{"compound": "SrLaGa3O7", "space_group": "Cmm2", "method": "r²SCAN, harmonic", "min ω_opt(Γ) (r2SCAN, < 0 if imaginary) [cm-1]": 59, "r2SCAN maximum zone-center phonon frequency without the nonanalytic correction [cm-1]": 810, "r2SCAN frequency of the softest cell-doubling mode (imaginary shown as negative) [cm-1]": 41, "r2SCAN imaginary soft-mode frequency (most negative value, 0 if none) [cm-1]": 0, "r²SCAN maximum phonon frequency ω_max [cm-1]": 822, "average phonon frequency (r2SCAN) [cm-1]": 336}
{"compound": "MgSc2Si2", "space_group": "P4/mbm", "method": "r²SCAN, harmonic", "min ω_opt(Γ) (r2SCAN, < 0 if imaginary) [cm-1]": 155, "r2SCAN maximum zone-center phonon frequency without the nonanalytic correction [cm-1]": 447, "r2SCAN frequency of the softest cell-doubling mode (imaginary shown as negative) [cm-1]": 104, "r2SCAN imaginary soft-mode frequency (most negative value, 0 if none) [cm-1]": 0, "r²SCAN maximum phonon frequency ω_max [cm-1]": 447, "average phonon frequency (r2SCAN) [cm-1]": 240}
{"compound": "Sc2AsTe", "space_group": "P6_3/mmc", "method": "r²SCAN, harmonic", "min ω_opt(Γ) (r2SCAN, < 0 if imaginary) [cm-1]": 81, "r2SCAN maximum zone-center phonon frequency without the nonanalytic correction [cm-1]": 263, "r2SCAN frequency of the softest cell-doubling mode (imaginary shown as negative) [cm-1]": 44, "r2SCAN imaginary soft-mode frequency (most negative value, 0 if none) [cm-1]": 0, "r²SCAN maximum phonon frequency ω_max [cm-1]": 263, "average phonon frequency (r2SCAN) [cm-1]": 170}
{"compound": "Nd3GdAl4O12", "space_group": "Pm", "method": "harmonic phonons (r²SCAN, with PBEsol's Born charges)", "min ω_opt(Γ) (r2SCAN, < 0 if imaginary) [cm-1]": 61, "r2SCAN maximum zone-center phonon frequency without the nonanalytic correction [cm-1]": 767, "r2SCAN frequency of the softest cell-doubling mode (imaginary shown as negative) [cm-1]": 52, "r2SCAN imaginary soft-mode frequency (most negative value, 0 if none) [cm-1]": 0, "r²SCAN maximum phonon frequency ω_max [cm-1]": 767, "average phonon frequency (r2SCAN) [cm-1]": 388}
{"compound": "TiGa4O8", "space_group": "C2/m", "method": "r²SCAN, harmonic", "min ω_opt(Γ) (r2SCAN, < 0 if imaginary) [cm-1]": 68, "r2SCAN maximum zone-center phonon frequency without the nonanalytic correction [cm-1]": 805, "r2SCAN frequency of the softest cell-doubling mode (imaginary shown as negative) [cm-1]": 57, "r2SCAN imaginary soft-mode frequency (most negative value, 0 if none) [cm-1]": 0, "r²SCAN maximum phonon frequency ω_max [cm-1]": 813, "average phonon frequency (r2SCAN) [cm-1]": 393}
{"compound": "NiScGe", "space_group": "Pnma", "method": "r²SCAN, harmonic", "min ω_opt(Γ) (r2SCAN, < 0 if imaginary) [cm-1]": 94, "r2SCAN maximum zone-center phonon frequency without the nonanalytic correction [cm-1]": 289, "r2SCAN frequency of the softest cell-doubling mode (imaginary shown as negative) [cm-1]": 70, "r2SCAN imaginary soft-mode frequency (most negative value, 0 if none) [cm-1]": 0, "r²SCAN maximum phonon frequency ω_max [cm-1]": 293, "average phonon frequency (r2SCAN) [cm-1]": 185}
{"compound": "WRb2O4", "space_group": "C2/m", "method": "r²SCAN, harmonic", "min ω_opt(Γ) (r2SCAN, < 0 if imaginary) [cm-1]": 38, "r2SCAN maximum zone-center phonon frequency without the nonanalytic correction [cm-1]": 938, "r2SCAN frequency of the softest cell-doubling mode (imaginary shown as negative) [cm-1]": 15, "r2SCAN imaginary soft-mode frequency (most negative value, 0 if none) [cm-1]": 0, "r²SCAN maximum phonon frequency ω_max [cm-1]": 939, "average phonon frequency (r2SCAN) [cm-1]": 291}
{"compound": "SrGeTeO6", "space_group": "P312", "method": "r²SCAN, harmonic", "min ω_opt(Γ) (r2SCAN, < 0 if imaginary) [cm-1]": 126, "r2SCAN maximum zone-center phonon frequency without the nonanalytic correction [cm-1]": 715, "r2SCAN frequency of the softest cell-doubling mode (imaginary shown as negative) [cm-1]": 61, "r2SCAN imaginary soft-mode frequency (most negative value, 0 if none) [cm-1]": 0, "r²SCAN maximum phonon frequency ω_max [cm-1]": 740, "average phonon frequency (r2SCAN) [cm-1]": 396}
{"compound": "PdTi3C2", "space_group": "P6_3/mmc", "system": "element: Pd, at: M", "method": "r²SCAN, harmonic", "min ω_opt(Γ) (r2SCAN, < 0 if imaginary) [cm-1]": 43, "r2SCAN maximum zone-center phonon frequency without the nonanalytic correction [cm-1]": 656, "r2SCAN frequency of the softest cell-doubling mode (imaginary shown as negative) [cm-1]": 25, "r2SCAN imaginary soft-mode frequency (most negative value, 0 if none) [cm-1]": 0, "r²SCAN maximum phonon frequency ω_max [cm-1]": 700, "average phonon frequency (r2SCAN) [cm-1]": 356}
{"compound": "Ga2SrAs2O7", "space_group": "R32", "system": "element: O", "method": "r²SCAN, harmonic", "min ω_opt(Γ) (r2SCAN, < 0 if imaginary) [cm-1]": 46, "r2SCAN maximum zone-center phonon frequency without the nonanalytic correction [cm-1]": 958, "r2SCAN frequency of the softest cell-doubling mode (imaginary shown as negative) [cm-1]": 25, "r2SCAN imaginary soft-mode frequency (most negative value, 0 if none) [cm-1]": 0, "r²SCAN maximum phonon frequency ω_max [cm-1]": 985, "average phonon frequency (r2SCAN) [cm-1]": 348}
{"compound": "Tl2Ag2GeTe4", "space_group": "P2/c", "system": "element: Te", "method": "r²SCAN+rVV10, harmonic", "min ω_opt(Γ) (r2SCAN, < 0 if imaginary) [cm-1]": -39, "r2SCAN maximum zone-center phonon frequency without the nonanalytic correction [cm-1]": 206, "r2SCAN frequency of the softest cell-doubling mode (imaginary shown as negative) [cm-1]": -38, "r2SCAN imaginary soft-mode frequency (most negative value, 0 if none) [cm-1]": -39, "r²SCAN maximum phonon frequency ω_max [cm-1]": 212}
{"compound": "AlZr2N MAX phase", "system": "element: Al", "method": "r²SCAN, harmonic", "min ω_opt(Γ) (r2SCAN, < 0 if imaginary) [cm-1]": 78, "r2SCAN maximum zone-center phonon frequency without the nonanalytic correction [cm-1]": 512, "r2SCAN frequency of the softest cell-doubling mode (imaginary shown as negative) [cm-1]": 50, "r2SCAN imaginary soft-mode frequency (most negative value, 0 if none) [cm-1]": 0, "r²SCAN maximum phonon frequency ω_max [cm-1]": 525, "average phonon frequency (r2SCAN) [cm-1]": 272}
{"compound": "K2As2P", "space_group": "Fmmm", "method": "r²SCAN+rVV10, harmonic", "min ω_opt(Γ) (r2SCAN, < 0 if imaginary) [cm-1]": 48, "r2SCAN maximum zone-center phonon frequency without the nonanalytic correction [cm-1]": 413, "r2SCAN frequency of the softest cell-doubling mode (imaginary shown as negative) [cm-1]": 26, "r2SCAN imaginary soft-mode frequency (most negative value, 0 if none) [cm-1]": 0, "r²SCAN maximum phonon frequency ω_max [cm-1]": 414, "average phonon frequency (r2SCAN) [cm-1]": 147}
{"compound": "Ba3Hf2O7", "space_group": "I4/mmm", "method": "r²SCAN, harmonic", "min ω_opt(Γ) (r2SCAN, < 0 if imaginary) [cm-1]": 64, "r2SCAN maximum zone-center phonon frequency without the nonanalytic correction [cm-1]": 673, "r2SCAN frequency of the softest cell-doubling mode (imaginary shown as negative) [cm-1]": 33, "r2SCAN imaginary soft-mode frequency (most negative value, 0 if none) [cm-1]": 0, "r²SCAN maximum phonon frequency ω_max [cm-1]": 798, "average phonon frequency (r2SCAN) [cm-1]": 264}
{"compound": "Ti3Sc5N8", "space_group": "R-3m", "system": "element: Ti", "method": "r²SCAN, harmonic", "min ω_opt(Γ) (r2SCAN, < 0 if imaginary) [cm-1]": 196, "r2SCAN maximum zone-center phonon frequency without the nonanalytic correction [cm-1]": 686, "r2SCAN frequency of the softest cell-doubling mode (imaginary shown as negative) [cm-1]": 157, "r2SCAN imaginary soft-mode frequency (most negative value, 0 if none) [cm-1]": 0, "r²SCAN maximum phonon frequency ω_max [cm-1]": 686, "average phonon frequency (r2SCAN) [cm-1]": 393}
{"compound": "NiNb2Si2", "space_group": "Immm", "method": "r²SCAN, harmonic", "min ω_opt(Γ) (r2SCAN, < 0 if imaginary) [cm-1]": 124, "r2SCAN maximum zone-center phonon frequency without the nonanalytic correction [cm-1]": 486, "r2SCAN frequency of the softest cell-doubling mode (imaginary shown as negative) [cm-1]": 128, "r2SCAN imaginary soft-mode frequency (most negative value, 0 if none) [cm-1]": 0, "r²SCAN maximum phonon frequency ω_max [cm-1]": 494, "average phonon frequency (r2SCAN) [cm-1]": 269}
{"compound": "trigonal SrGe2", "method": "r²SCAN, harmonic", "min ω_opt(Γ) (r2SCAN, < 0 if imaginary) [cm-1]": 118, "r2SCAN maximum zone-center phonon frequency without the nonanalytic correction [cm-1]": 224, "r2SCAN frequency of the softest cell-doubling mode (imaginary shown as negative) [cm-1]": 56, "r2SCAN imaginary soft-mode frequency (most negative value, 0 if none) [cm-1]": 0, "r²SCAN maximum phonon frequency ω_max [cm-1]": 230, "average phonon frequency (r2SCAN) [cm-1]": 138}
{"compound": "Mo2ScCsO8", "space_group": "P-3m1", "method": "r²SCAN, harmonic", "min ω_opt(Γ) (r2SCAN, < 0 if imaginary) [cm-1]": 17, "r2SCAN maximum zone-center phonon frequency without the nonanalytic correction [cm-1]": 986, "r2SCAN frequency of the softest cell-doubling mode (imaginary shown as negative) [cm-1]": 18, "r2SCAN imaginary soft-mode frequency (most negative value, 0 if none) [cm-1]": 0, "r²SCAN maximum phonon frequency ω_max [cm-1]": 990, "average phonon frequency (r2SCAN) [cm-1]": 355}
{"compound": "orthorhombic perovskite HfCdO3", "method": "r²SCAN, harmonic", "min ω_opt(Γ) (r2SCAN, < 0 if imaginary) [cm-1]": 37, "r2SCAN maximum zone-center phonon frequency without the nonanalytic correction [cm-1]": 775, "r2SCAN frequency of the softest cell-doubling mode (imaginary shown as negative) [cm-1]": 43, "r2SCAN imaginary soft-mode frequency (most negative value, 0 if none) [cm-1]": 0, "r²SCAN maximum phonon frequency ω_max [cm-1]": 775, "average phonon frequency (r2SCAN) [cm-1]": 299}
{"compound": "IrMn2", "space_group": "Cmmm", "method": "r²SCAN, harmonic", "min ω_opt(Γ) (r2SCAN, < 0 if imaginary) [cm-1]": 119, "r2SCAN maximum zone-center phonon frequency without the nonanalytic correction [cm-1]": 267, "r2SCAN frequency of the softest cell-doubling mode (imaginary shown as negative) [cm-1]": 70, "r2SCAN imaginary soft-mode frequency (most negative value, 0 if none) [cm-1]": 0, "r²SCAN maximum phonon frequency ω_max [cm-1]": 291, "average phonon frequency (r2SCAN) [cm-1]": 182}
{"compound": "monoclinic ScBiO3", "method": "r²SCAN, harmonic", "min ω_opt(Γ) (r2SCAN, < 0 if imaginary) [cm-1]": 49, "r2SCAN maximum zone-center phonon frequency without the nonanalytic correction [cm-1]": 662, "r2SCAN frequency of the softest cell-doubling mode (imaginary shown as negative) [cm-1]": 38, "r2SCAN imaginary soft-mode frequency (most negative value, 0 if none) [cm-1]": 0, "r²SCAN maximum phonon frequency ω_max [cm-1]": 662, "average phonon frequency (r2SCAN) [cm-1]": 307}
{"compound": "ThPdAl3", "space_group": "I4mm", "system": "element: Al", "method": "r²SCAN, harmonic", "min ω_opt(Γ) (r2SCAN, < 0 if imaginary) [cm-1]": 90, "r2SCAN maximum zone-center phonon frequency without the nonanalytic correction [cm-1]": 356, "r2SCAN frequency of the softest cell-doubling mode (imaginary shown as negative) [cm-1]": 72, "r2SCAN imaginary soft-mode frequency (most negative value, 0 if none) [cm-1]": 0, "r²SCAN maximum phonon frequency ω_max [cm-1]": 356, "average phonon frequency (r2SCAN) [cm-1]": 204}
{"compound": "rock-salt ScSe", "space_group": "Fm-3m", "method": "r²SCAN, harmonic", "min ω_opt(Γ) (r2SCAN, < 0 if imaginary) [cm-1]": 237, "r2SCAN maximum zone-center phonon frequency without the nonanalytic correction [cm-1]": 237, "r2SCAN frequency of the softest cell-doubling mode (imaginary shown as negative) [cm-1]": 38, "r2SCAN imaginary soft-mode frequency (most negative value, 0 if none) [cm-1]": 0, "r²SCAN maximum phonon frequency ω_max [cm-1]": 239, "average phonon frequency (r2SCAN) [cm-1]": 154}
{"compound": "Tl2Te3", "space_group": "C2/c", "method": "r²SCAN, harmonic", "min ω_opt(Γ) (r2SCAN, < 0 if imaginary) [cm-1]": 20, "r2SCAN maximum zone-center phonon frequency without the nonanalytic correction [cm-1]": 151, "r2SCAN frequency of the softest cell-doubling mode (imaginary shown as negative) [cm-1]": 11, "r2SCAN imaginary soft-mode frequency (most negative value, 0 if none) [cm-1]": 0, "r²SCAN maximum phonon frequency ω_max [cm-1]": 155, "average phonon frequency (r2SCAN) [cm-1]": 60}
{"compound": "Zr3MgC2", "space_group": "P6_3/mmc", "system": "element: Zr", "method": "r²SCAN, harmonic", "min ω_opt(Γ) (r2SCAN, < 0 if imaginary) [cm-1]": 17, "r2SCAN maximum zone-center phonon frequency without the nonanalytic correction [cm-1]": 578, "r2SCAN frequency of the softest cell-doubling mode (imaginary shown as negative) [cm-1]": 13, "r2SCAN imaginary soft-mode frequency (most negative value, 0 if none) [cm-1]": 0, "r²SCAN maximum phonon frequency ω_max [cm-1]": 616, "average phonon frequency (r2SCAN) [cm-1]": 306}
{"compound": "Ni2LaGe2", "space_group": "I4/mmm", "method": "r²SCAN, harmonic", "min ω_opt(Γ) (r2SCAN, < 0 if imaginary) [cm-1]": 34, "r2SCAN maximum zone-center phonon frequency without the nonanalytic correction [cm-1]": 236, "r2SCAN frequency of the softest cell-doubling mode (imaginary shown as negative) [cm-1]": 27, "r2SCAN imaginary soft-mode frequency (most negative value, 0 if none) [cm-1]": 0, "r²SCAN maximum phonon frequency ω_max [cm-1]": 236, "average phonon frequency (r2SCAN) [cm-1]": 148}
{"compound": "Nb2Mg2O7", "space_group": "C2/m", "method": "r²SCAN, harmonic", "min ω_opt(Γ) (r2SCAN, < 0 if imaginary) [cm-1]": 6, "r2SCAN maximum zone-center phonon frequency without the nonanalytic correction [cm-1]": 923, "r2SCAN frequency of the softest cell-doubling mode (imaginary shown as negative) [cm-1]": -48, "r2SCAN imaginary soft-mode frequency (most negative value, 0 if none) [cm-1]": -48, "r²SCAN maximum phonon frequency ω_max [cm-1]": 1010}
{"compound": "CuAg2AsSe4", "space_group": "I-4", "method": "r²SCAN, harmonic", "min ω_opt(Γ) (r2SCAN, < 0 if imaginary) [cm-1]": -3, "r2SCAN maximum zone-center phonon frequency without the nonanalytic correction [cm-1]": 243, "r2SCAN frequency of the softest cell-doubling mode (imaginary shown as negative) [cm-1]": 20, "r²SCAN maximum phonon frequency ω_max [cm-1]": 251}
{"compound": "Ga2Zn4O7", "space_group": "P6_3/mmc", "method": "r²SCAN, harmonic", "min ω_opt(Γ) (r2SCAN, < 0 if imaginary) [cm-1]": 25, "r2SCAN maximum zone-center phonon frequency without the nonanalytic correction [cm-1]": 670, "r2SCAN frequency of the softest cell-doubling mode (imaginary shown as negative) [cm-1]": 14, "r2SCAN imaginary soft-mode frequency (most negative value, 0 if none) [cm-1]": 0, "r²SCAN maximum phonon frequency ω_max [cm-1]": 745, "average phonon frequency (r2SCAN) [cm-1]": 342}
{"compound": "AlGa2N3", "space_group": "Cmc2_1", "method": "r²SCAN, harmonic", "min ω_opt(Γ) (r2SCAN, < 0 if imaginary) [cm-1]": 159, "r2SCAN maximum zone-center phonon frequency without the nonanalytic correction [cm-1]": 718, "r2SCAN frequency of the softest cell-doubling mode (imaginary shown as negative) [cm-1]": 121, "r2SCAN imaginary soft-mode frequency (most negative value, 0 if none) [cm-1]": 0, "r²SCAN maximum phonon frequency ω_max [cm-1]": 821, "average phonon frequency (r2SCAN) [cm-1]": 458}
{"compound": "chalcopyrite GaAgSe2", "observed": "highest zone-centre phonon = 254.8 cm⁻¹ (Raman scattering)", "method": "r²SCAN+rVV10, harmonic", "min ω_opt(Γ) (r2SCAN, < 0 if imaginary) [cm-1]": 19, "r2SCAN maximum zone-center phonon frequency without the nonanalytic correction [cm-1]": 246, "r2SCAN frequency of the softest cell-doubling mode (imaginary shown as negative) [cm-1]": 22, "r2SCAN imaginary soft-mode frequency (most negative value, 0 if none) [cm-1]": 0, "r²SCAN maximum phonon frequency ω_max [cm-1]": 268, "average phonon frequency (r2SCAN) [cm-1]": 140}
{"compound": "GaScO3", "space_group": "C2/m", "method": "r²SCAN, harmonic", "min ω_opt(Γ) (r2SCAN, < 0 if imaginary) [cm-1]": 95, "r2SCAN maximum zone-center phonon frequency without the nonanalytic correction [cm-1]": 742, "r2SCAN frequency of the softest cell-doubling mode (imaginary shown as negative) [cm-1]": 67, "r2SCAN imaginary soft-mode frequency (most negative value, 0 if none) [cm-1]": 0, "r²SCAN maximum phonon frequency ω_max [cm-1]": 799, "average phonon frequency (r2SCAN) [cm-1]": 384}